1. tetragonal CaZr2Co2 (I4/mmm): DFT-LDA theoretical bandgap 0.0 eV
2. monoclinic cadmium pyrovanadate (C2/m): evGW0@r²SCAN theoretical bandgap 4.9 eV
3. cubic CaInLaGa (F-43m): hybrid DFT (HSE06) theoretical bandgap 0.0 eV
4. RbAgS (P63/mmc): r²SCAN0 theoretical bandgap 2.3 eV
5. KLu2FeO6 (R-3): HISS theoretical bandgap 3.3 eV
6. tetragonal Au2Cu2InSn (I4mm): hybrid DFT (HSE06) theoretical bandgap 0.0 eV
7. monoclinic Bi3SbO2S4 (Cm): DFT (PBEsol) theoretical bandgap 1.3 eV
8. orthorhombic ZnAl3 (Cmmm): PBEsol+D3(BJ) theoretical bandgap 0.0 eV
9. chalcopyrite silver thiogallate (I-42d), -3% biaxial strain in the (110) plane: DFT (r2SCAN) theoretical bandgap 1.7 eV [experiment: unstrained AgGaS2 (I-42d): band gap = 2.75 eV (298 K)]
10. tetragonal Zn3S2Te (I-4m2): DD-RSH-CAM theoretical bandgap 2.4 eV
11. tetragonal Al4SnSiTe2 (I-4): DD-RSH-CAM theoretical bandgap 1.5 eV
12. tetragonal Co5AlIn2 (I4/mmm): PBEsol+DMFT theoretical bandgap 0.0 eV
13. rhombohedral AcInSe2 (R-3m): PBE0-1/3 theoretical bandgap 2.9 eV
14. tetragonal Na3Pd (I4/mmm): hybrid DFT (HSE06) theoretical bandgap 0.0 eV
15. trigonal Ag2InAlO4 (P-3m1), on the lattice of Ag2InGaO4: hybrid DFT (HSE06) theoretical bandgap 2.0 eV
16. CdHfN2 (I41/amd): DD-r²SCANH theoretical bandgap 1.7 eV
17. tetragonal In7NP6 (I-4m2): GW (G0W0 from PBEsol) theoretical bandgap 0.6 eV
18. PbS (P21/m), at 3 GPa: DD-RSH-CAM theoretical bandgap 1.0 eV [experiment: PbS (galena, Fm-3m) at ambient pressure: band gap = 0.4 eV]
19. In4Se3S (R3m), +2% biaxial strain in the (0001) plane: DFT-LDA (remark: doubtful: the gap is so narrow that the bands may be crossed or inverted) theoretical bandgap 0.1 eV
20. Bi2O2Te (I4/mmm), +3% uniaxial strain along [001]: DFT (r2SCAN) theoretical bandgap 0.0 eV
21. half-Heusler TaPtGa, -2% uniaxial strain along [110]: hybrid DFT (HSE06) theoretical bandgap 1.4 eV
22. orthorhombic PdPtAu2Cu2In2 (C222): HISS theoretical bandgap 0.0 eV
23. tetragonal MoCuNi2 (I4/mmm), on the lattice of MoPtNi2: rev-vdW-DF2 theoretical bandgap 0.0 eV
24. CsScSeTe (R3m): TPSS theoretical bandgap 1.0 eV
25. rhombohedral Sn2Ge2SSe3 (R3m), +0.75% uniaxial strain along [11-20]: hybrid DFT (HSE06) theoretical bandgap 0.4 eV
26. tetragonal Mo3W2Al (P4/mmm): HISS theoretical bandgap 0.0 eV
27. orthorhombic NbW2Si6 (C222): DFT-LDA theoretical bandgap 0.0 eV
28. hexagonal Ag3AlB8 (P6/mmm): hybrid DFT (HSE06) theoretical bandgap 0.0 eV
29. rhombohedral Hg2Zn3STe4 (R3m): HISS theoretical bandgap 0.8 eV
30. tetragonal K2SrSnTe4 (I-42m): hybrid DFT (HSE06) theoretical bandgap 1.7 eV
31. trigonal K2Ta2SeS3 (P3m1): DD-RSH-CAM+SOC theoretical bandgap 1.1 eV
32. BiInS3 (P21/m): WC theoretical bandgap 1.1 eV [experiment: BiInS3 (Pnma): band gap = 1.3 eV (film, 500 nm, optical absorption)]